DFT results

Compound  Symmetry  Theory  Volume [Å³/atom]  measured
RbScO2  P-6m2  HSE06  14.5  RbScO2 (P63/mmc): volume 14.63 Å³/atom (diffraction)
ThIr2  Fd-3m  r2SCAN  18.8  volume 18.73 Å³/atom (diffraction)
MgCN2  R-3m  r²SCANh  10.8  -
Y2WO6  Cm  r2SCAN  11.9  Y2WO6 (P212121): volume 13.01 Å³/atom (diffraction)
Gd3H2O2Cl2  P-3m1  PBE  19.1  -
BaRhB  P4/nmm  r²SCAN+rVV10  24.7  -
EuAc3O4Se2  P3m1  r2SCAN  22.1  -
U3BC3  Cmcm  r2SCAN  14.2  -
Li2Mo2N3S  P3m1  r²SCAN+rVV10  10.7  -
K3Na2Mn3F12  Pmm2  r²SCAN+U  14.3  -
Rb2CuNiCl6  Cmmm  r²SCAN+rVV10  22.7  -
CsIBr2  R-3m  r²SCAN+rVV10  38.4  -